MgCd2ZnSO3 in Pm, +1.6% uniaxial strain along [010], other dimensions held; PBEsol (remark: without LO-TO splitting); maximum zone-center phonon frequency (no LO-TO splitting): 507 1/cm
Ag4SnSb in P4/mmm; HSE06 (remark: without LO-TO splitting); maximum zone-center phonon frequency (no LO-TO splitting): 145 1/cm
Na2MoO2S2 in C2/c; HISS (remark: doubtful: it relaxed to a cell whose proportions differ from the given one's by over 8%; without LO-TO splitting); maximum zone-center phonon frequency (no LO-TO splitting): 958 1/cm
IrCu2Al4 in Cmmm; PET-OMAD-S (machine-learned potential) (remark: without LO-TO splitting); maximum zone-center phonon frequency (no LO-TO splitting): 390 1/cm
famatinite Cu3SbS4 in I-42m, under uniaxial strain of -1% in the [100] direction; r2SCAN (remark: without LO-TO splitting); maximum zone-center phonon frequency (no LO-TO splitting): 318 1/cm; vs experimental value: Cu3SbS4 (I-42m): highest zone-centre phonon 340 cm⁻¹ (nanostructure, micro-Raman)
intermetallic Eu2GaAl in R3m; HSE06+D3(BJ) (remark: without LO-TO splitting); maximum zone-center phonon frequency (no LO-TO splitting): 321 1/cm
BaSF in C2/m; r2SCAN (remark: without LO-TO splitting); maximum zone-center phonon frequency (no LO-TO splitting): 496 1/cm
Al4InPAs4 in Imm2; MACE-MPA-0 (machine-learned potential) (remark: without LO-TO splitting); maximum zone-center phonon frequency (no LO-TO splitting): 394 1/cm
Ba2V2Se2OF2 in I4/mmm; SevenNet-0 (machine-learned potential) (remark: not the ground state; without LO-TO splitting); maximum zone-center phonon frequency (no LO-TO splitting): 232 1/cm
MnFe2Si in Fm-3m, -0.75% uniaxial strain along [001]; PET-OMat-S (machine-learned potential) (remark: without LO-TO splitting); maximum zone-center phonon frequency (no LO-TO splitting): 343 1/cm
strontium iridium hydride (Sr2IrH5) in I4mm; PBEsol (remark: without LO-TO splitting); maximum zone-center phonon frequency (no LO-TO splitting): 1948 1/cm
cesium aluminum selenide (CsAlSe3) in Cc, (001) plane strained biaxially by +1.6%, remaining dimensions unchanged; B3LYP (remark: without LO-TO splitting); maximum zone-center phonon frequency (no LO-TO splitting): 390 1/cm
Mg6SSe2Te3 in Pm, +1.2% isotropic strain within the (100) plane; r2SCAN (remark: without LO-TO splitting); maximum zone-center phonon frequency (no LO-TO splitting): 324 1/cm
radium sulfide (RaS2) in C2/c, -0.8% isotropic strain within the (001) plane; PBEsol (remark: without LO-TO splitting); maximum zone-center phonon frequency (no LO-TO splitting): 456 1/cm
hafnium platinum silicide (HfPt6Si4) in P-6m2; HSE06 (remark: without LO-TO splitting); maximum zone-center phonon frequency (no LO-TO splitting): 461 1/cm
sodium strontium lanthanum bromide (NaSrLaBr6) in P3; MACE-MPA-0 (machine-learned potential) (remark: without LO-TO splitting); maximum zone-center phonon frequency (no LO-TO splitting): 140 1/cm